Simulation summary

crystal, symmetry, system, theory, remark, volume [Å³ per atom], experimental value
Ge3SiC4, Pm, -, GFN1-xTB (tight binding), doubtful: it relaxed to a cell whose proportions differ from the given one's by over 8%, 13, -
MgNi4Ga3, "R-3m, no. 166", under 8 GPa, SevenNet-0 (machine-learned potential), -, 12, -
GaAl3SbPAs2, "Amm2, no. 38", -, r²SCAN, -, 24, -
V2WN3, "P3, no. 143", (0001) in-plane biaxial strain of +2%, r²SCAN, -, 10, -
ordered Co2Si0.5Ge0.5, "Pmn21, no. 31", -, SevenNet-0 (machine-learned potential), -, 11, -
BaZrF6, "Fm-3m, no. 225", (110) in-plane biaxial strain of -2.25%, PBEsol, -, 23, "unstrained BaZrF6 (Cmme): volume 15.02 Å³/atom (293 K, diffraction)"
V2Pt3Zn, P4/mmm, -1.6% biaxial strain in the (110) plane, PET-OMat-S (machine-learned potential), -, 14, -
Pb2ZnWO6, I4/m, -, MACE-MPA-0 (machine-learned potential), -, 13, -
AgCuSnTe3, "P21/m, no. 11", under uniaxial strain of -0.8% in the [100] direction, PBEsol, -, 25, -
Sr2Sc2O5, "P4/mmm, no. 123", (100) in-plane biaxial strain of -2.25%, MACE-MPA-0+D3(BJ) (machine-learned potential), -, 14, -
CoNi2Cu3Al6, "Pm, no. 6", (001) in-plane biaxial strain of +4.5%, r²SCAN, doubtful, 13, -
YbMn2Sn2, "I4/mmm, no. 139", -, MACE-MPA-0 (machine-learned potential), not the ground state, 22, -
body-centered tetragonal NbO2, "I41/a, no. 88", (001) in-plane biaxial strain of +0.5%, HSE06, -, 12, unstrained NbO2 (I41/a): volume 11.59 Å³/atom (diffraction)
Ti2ZnGa, "P4/mmm, no. 123", (001) in-plane biaxial strain of +1.2%, PBEsol, -, 15, -
Au2ScAsSe4, "I-4, no. 82", -, PBEsol, -, 26, -
VCrGaC, P63mc, -, LDA, -, 11, -